monoclinic AlBeBC2 [P2/m] was studied in r2SCAN meta-GGA, where its density equals 3.25 g/cm³, its energy above competing phases equals 152 meV/atom and its cohesive energy equals 5.82 eV/atom. tetragonal MnLi2SiO4 [I-4] (element: Li) was studied in PBEsol+U+V (each end's U and V by linear response), where its mean voltage for removing all the Li, by PBEsol+U+V equals 4.26 V. Within r2SCAN+rVV10, tetragonal La2CaSi2 [P4/mbm] is found to have a density of 4.53 g/cm³, a cohesive energy of 4.82 eV/atom and a states at Fermi level of 0.346 per eV per atom. tetragonal BiSrRb [P4/nmm] was studied in GGA-PBE, where its computed band gap equals 0.6 eV. Within r2SCAN meta-GGA, LiBeH3 [Pnma] is found to have a volume of 6 Å³ per atom. In the lab, it shows a volume of 6.30 Å³/atom (diffraction). tetragonal SnZnAg2S4 [I-4] was studied in r2SCAN meta-GGA, where its density equals 4.77 g/cm³, its energy above competing phases equals -12 meV/atom and its cohesive energy equals 3.28 eV/atom. As measured, it has a density of 4.822 g/cm³ (pirquitasite, X-ray density, natural mineral). tetragonal Ru2CeB2 [I4/mmm] was studied in r2SCAN meta-GGA, where its volume equals 15 Å³ per atom. Experiment gives Ru2CeB2 (F222) a volume of 14.73 Å³/atom (diffraction). tetragonal Zn3BaNaAs3 [P4/nmm] was studied in r2SCAN meta-GGA, where its net magnetic moment equals 0.0 μB per atom. O3-NaCoO2 [R-3m] was studied in r2SCAN+U, where its bulk modulus equals 159 GPa. Within r2SCAN meta-GGA, Os7Si3B5 [P-62m] is found to have a volume of 11 Å³ per atom. tetragonal KRuO3H [I4_1/amd] was studied in r2SCAN meta-GGA, where its formation energy equals -1.1 eV per atom. Within r2SCAN+D3, BiTeBr [P3m1] is found to have a density of 6.55 g/cm³ and an energy above competing phases of -37 meV/atom. Experimentally, it has a density of 6.65 g/cm³ (experimental density). Within r2SCAN meta-GGA, tetragonal V2OCl2 [I4/mmm] is found to have a formation energy of -1.7 eV per atom. Within r2SCAN+U, Mn2VWO6 [P1] is found to have a volume of 11 Å³ per atom. Within r2SCAN meta-GGA, monoclinic FeU4Si3 [Pm] (remark: the magnetic order is undecided) is found to have a net magnetic moment of 1.4 μB per atom. orthorhombic MnNa2S2 [Ibam] was studied in GGA-PBE, where its formation energy equals -1.0 eV per atom.